Computed values

r2SCAN predicts that SrCu2SiS4 (I-42m) (+3.6% biaxial strain in the (001) plane, other dimensions held) has an ε(0) of 12.7.

PBEsol predicts that Y2ScInN4 (Cmmm) (at 2 GPa) (remark: doubtful) has an ε(0) of 84.0.

r²SCAN+D3(BJ)-ATM gives cubic Cs2LiTlCl6 (Fm-3m) an ε(0) of 12.5.

PBEsol gives M-type LuTaO4 (ε_biax = -2.4% in the (001) plane) an ε(0) of 18.8. Experimentally, unstrained LuTaO4 (M'-type fergusonite, P2/a, P2/c) has a static permittivity of 16.2 (ceramic, 300 K, infrared reflectivity fit).

PBEsol gives trigonal RbCdInI6 (P312) an ε(0) of 8.6.

PBEsol gives monoclinic ordered Cs2Se0.5S2.5 (Cm) (remark: doubtful) an ε(0) of 8.2.

r2SCAN gives rhombohedral ordered Rb2Se0.5Te0.5 (R-3m) an ε(0) of 5.7.

r2SCAN gives rhombohedral CsK2InCl6 (R3) an ε(0) of 5.5.

r2SCAN predicts that monoclinic KO (C2/m) has an ε(0) of 5.5.

r2SCAN predicts that Ba2GeO4 (Fddd) has an ε(0) of 10.4.

r2SCAN predicts that Cd2Sc3InO8 (R-3m) (-3.6% biaxial strain in the (0001) plane, other dimensions held) has an ε(0) of 11.9.

r2SCAN gives rhombohedral LiMgH3 (R3c) (+1.5% shear deformation between [11-20] and [1-100]) an ε(0) of 10.1.

PBEsol gives cubic Al3BN4 (P-43m) (ε_biax = +0.5% in the (110) plane) an ε(0) of 10.0.

PBEsol gives cubic TiIrZnAl (F-43m) (remark: doubtful) an ε(0) of 54.3.

PBEsol predicts that orthorhombic ordered Mg0.5Cd0.25Zn0.25Te0.75Se0.25 (Pmm2) (remark: doubtful) has an ε(0) of 9.8.

PBEsol gives monoclinic ordered AlSi0.25Ge0.75P (Cm) (ε_biax = -1% in the (001) plane) (remark: doubtful) an ε(0) of 12.6.

PBEsol gives Li2H4O2BrI (Pmm2) (remark: doubtful: two programs disagree under PBEsol) an ε(0) of 11.6.

r2SCAN gives triclinic Mg6SO3Se2 (P1) an ε(0) of 8.0.

r2SCAN gives SnSe2 (I-42d) an ε(0) of 10.0. When SnSe2 (P-3m1) is measured, the static permittivity is 23.2 (in the basal plane, infrared reflectivity).

PBEsol predicts that MgHgZn3S5 (R3m) (remark: doubtful) has an ε(0) of 10.5.

r2SCAN gives tetragonal K2Ca2SbBi (P4mm) an ε(0) of 12.5.

r2SCAN predicts that tetragonal Cs2MgI2Br2 (I4/mmm) has an ε(0) of 7.8.

PBEsol gives monoclinic NaAgF2 (C2/m) an ε(0) of 5.2.

r2SCAN predicts that orthorhombic GeO2 (Pna21) (ε = +1% along [100], all other strain components zero) has an ε(0) of 5.1. When unstrained GeO2 (phase not stated) is measured, the static permittivity is 7.44 (in the basal plane, 298 K, infrared).